r2SCAN+rVV10 run on Ho₂CrO₂S₄ [P1̄] (remark: 4f levels left out) finished: theoretical minimum direct band gap = 0.66 eV
HSE06 run on Li₂CoO₂ [P3̄m1] finished: theoretical minimum direct band gap = 4.51 eV, crystallographic density Dx = 4.10 g/cm3, energy above the lowest-energy combination of other phases = 18 meV per atom
r2SCANh run on ferric orthophosphate (FePO₄) [I4̄] finished: theoretical minimum direct band gap = 4.07 eV, crystallographic density Dx = 2.52 g/cm3, energy above the lowest-energy combination of other phases = 23 meV per atom [expt.: FePO4 (α, P3121): density = 3.05 g/cm³ (298 K, average of five determinations, crystal structure)]
HSEsol run on LiCuTe [F4̄3m] finished: theoretical minimum direct band gap = 2.12 eV, crystallographic density Dx = 5.93 g/cm3
HSEsol run on germanium-III finished: theoretical minimum direct band gap = 1.05 eV, crystallographic density Dx = 5.99 g/cm3, energy above the lowest-energy combination of other phases = 151 meV per atom [expt.: density = 5880 kg/m³ (γ, tP12, metastable, decompressed from high pressure)]
r2SCAN run on Bi2Ge2O7 [Ima2], no spin finished: theoretical minimum direct band gap = 3.21 eV
HSE06+D3 run on CoIr₂S₅ [C2/c] finished: theoretical minimum direct band gap = 0.83 eV, crystallographic density Dx = 8.06 g/cm3
r2SCAN+rVV10 run on DyAl₂PBr₆ [Ccce] (remark: 4f levels left out) finished: theoretical minimum direct band gap = 3.03 eV
r2SCAN run on Sr₂LaO₃ [P6̄m2] finished: theoretical minimum direct band gap = 0.83 eV
r2SCAN+rVV10 run on Mg₅Se₃S₂ [Cmc2₁] finished: theoretical minimum direct band gap = 3.46 eV
r2SCAN+rVV10 run on FeScAlCrTe₆ [P2₁] finished: theoretical minimum direct band gap = 0.60 eV
HSE06 run on Zr₃Pt₄Sb₄ [I4̄2m] finished: theoretical minimum direct band gap = 1.90 eV
r2SCAN+U+rVV10 run on CrNbO₅ [P1] finished: theoretical minimum direct band gap = 0.39 eV
r2SCAN run on MgGa2GeO6 [Imma] finished: theoretical minimum direct band gap = 2.95 eV
HSE06 run on Ca₂GaSnN₃ [P2₁/m] finished: theoretical minimum direct band gap = 1.99 eV, crystallographic density Dx = 4.81 g/cm3
HSE06 run on ZnBeWMoN₄ [R3m] finished: theoretical minimum direct band gap = 1.55 eV
r2SCAN+rVV10 run on LaLuTe₃ [Pnma] finished: theoretical minimum direct band gap = 0.41 eV
r2SCAN+rVV10 run on Ru₂WO₇ [P2₁/c] finished: theoretical minimum direct band gap = 0.36 eV
HSE06 run on bismuth orthoniobate (BiNbO₄) [C222₁] finished: theoretical minimum direct band gap = 4.86 eV, theoretical Eg (with SOC) = 4.01 eV [expt.: BiNbO4 (phase not stated): band gap = 3.5 eV; BiNbO4 (P-1): optical gap = 3.36 eV (at an unstated temperature, by diffuse reflectance, on a polycrystal)]
r2SCAN+U+rVV10 run on KFeBr₃ [Pnma] finished: theoretical minimum direct band gap = 3.31 eV
HSEsol run on CsSc(AsO₄)F [Pna2₁] finished: theoretical minimum direct band gap = 6.46 eV, crystallographic density Dx = 4.20 g/cm3, energy above the lowest-energy combination of other phases = -41 meV per atom
HSE06 run on silicon diphosphate (SiP₂O₇) [C2/c] finished: theoretical minimum direct band gap = 7.39 eV
HSE06+D3 run on Bi2CuInO6 [P-1] finished: theoretical minimum direct band gap = 1.24 eV, crystallographic density Dx = 8.76 g/cm3
r2SCAN+U run on InGaV₂O₆ [P2₁] finished: theoretical minimum direct band gap = 1.46 eV
HSE06 run on HgCdTeSe [R3m] finished: theoretical minimum direct band gap = 0.40 eV
r2SCAN run on Ge₂WO₅ [Pbcn] finished: theoretical minimum direct band gap = 1.23 eV
r2SCAN+U run on MnScTiO₅ [P1̄] finished: theoretical minimum direct band gap = 1.71 eV
HSE06 run on Cs2K2Tc2O3(PO4)2 [R-3m] finished: theoretical minimum direct band gap = 3.10 eV, crystallographic density Dx = 4.04 g/cm3, energy above the lowest-energy combination of other phases = 67 meV per atom
r2SCAN run on ZnNbF₆ [P1̄] finished: theoretical minimum direct band gap = 0.85 eV
HSE06 run on LiOH·H₂O [C2/m] finished: theoretical minimum direct band gap = 6.97 eV
r2SCAN+rVV10 run on ScTiSbO6 [Pnc2] finished: theoretical minimum direct band gap = 3.08 eV
r2SCAN+rVV10 run on HfSbPS₆ [P2₁] finished: theoretical minimum direct band gap = 0.74 eV